Sm2Ti2O5S2 (I4/mmm): calculated and measured properties

Volume. Experiment gives 15.22 Å³/atom (diffraction). Calculations give 15.22 Å³/atom with r²SCANh, 15.17 Å³/atom with PBE0, 14.82 Å³/atom with HSEsol, 15.22 Å³/atom with vdW-DF3-opt2, 15.31 Å³/atom with DFT (r2SCAN), 16.4 Å³/atom with vdW-DF2, 15.54 Å³/atom with DFT (PBE), 15.2 Å³/atom with PBE+D3, 15.77 Å³/atom with rVV10, 14.93 Å³/atom with DFT (PBEsol), 14.75 Å³/atom with HSE06+D3, 15.15 Å³/atom with revPBE+D3, 15.19 Å³/atom with r²SCAN+rVV10 and 15.16 Å³/atom with hybrid DFT (HSE06).

Lattice constant a. Measurements give 3.819 Å (diffraction). Calculations give 3.808 Å with r²SCAN+D4, 3.813 Å with vdW-DF3-opt2, 3.8 Å with DFT (PBEsol), 3.803 Å with hybrid DFT (HSE06), 3.837 Å with DFT (PBE), 3.817 Å with optB86b-vdW, 3.812 Å with PBE+D3, 3.809 Å with vdW-DF-cx, 3.769 Å with DFT (LDA), 3.816 Å with DFT (r2SCAN), 3.795 Å with r²SCAN0, 3.862 Å with RPBE, 3.802 Å with PBE0 and 3.866 Å with BLYP.

Band gap. In the lab it is 2.13 eV. Calculations give 0.99 eV with r²SCAN+U, with Sm³⁺ and U = 5 eV, on the r²SCAN structure, 0.00 eV with DFT (r2SCAN) and 0.00 eV with DFT (PBEsol).